Calculations on tetragonal MgCdSc$_{3}$Ag in I4/mmm, No. 139 with PET-MAD-S 1.6 (machine-learned potential) yield a volume of 21 Å³/atom.

With EAM (force field), we obtain for tetragonal Co$_{5}$Ni$_{4}$ in I4/mmm, No. 139 a volume of 12 Å³/atom.

Calculations on rhombohedral Y$_{4}$Zn$_{3}$Ga in R$\bar{3}$m, No. 166 (+1.2% [1$\bar{1}$00] uniaxial strain) with PET-OMat-S (machine-learned potential) yield a volume of 23 Å³/atom.

With DFT-PBEsol, we obtain for monoclinic MgHgZn$_{8}$Se$_{6}$Te$_{4}$ in C2, No. 5 a volume of 25 Å³/atom.

Calculations on Au2ZnSiS4 in Pc with PET-MAD-S 1.6 (machine-learned potential) yield a volume of 22 Å³/atom.

With HSE06+D3(BJ), we obtain for monoclinic C$_{10}$H$_{10}$Fe in P2$_{1}$/c, No. 14 (under an applied pressure of 2 GPa) a volume of 8 Å³/atom.

With DFT-PBEsol, we obtain for Sr3Mn2O5 in Cmmm a volume of 14 Å³/atom.

Calculations on tetragonal Li$_{2}$MgPbS$_{4}$ in I$\bar{4}$, No. 82 with PET-MAD-S 1.6 (machine-learned potential) yield a volume of 23 Å³/atom.

With DFT-PBEsol, we obtain for monoclinic V$_{9}$Nb$_{2}$ in C2/m, No. 12 (under an applied pressure of 3 GPa) a volume of 14 Å³/atom.

Calculations on hexagonal GeTe in P6$_{3}$/mmc, No. 194 with PET-MAD-S 1.6 (machine-learned potential) yield a volume of 27 Å³/atom. In the lab, GeTe (Fm-3m) shows a volume of 27.27 Å³/atom (diffraction).

Calculations on monoclinic C$_{3}$HClTe$_{3}$ in P2$_{1}$/c, No. 14 (under an applied pressure of 4 GPa) with rVV10 yield a volume of 20 Å³/atom.

Calculations on rhombohedral HgCdSTe in R3m, No. 160 with SG4 yield a volume of 30 Å³/atom.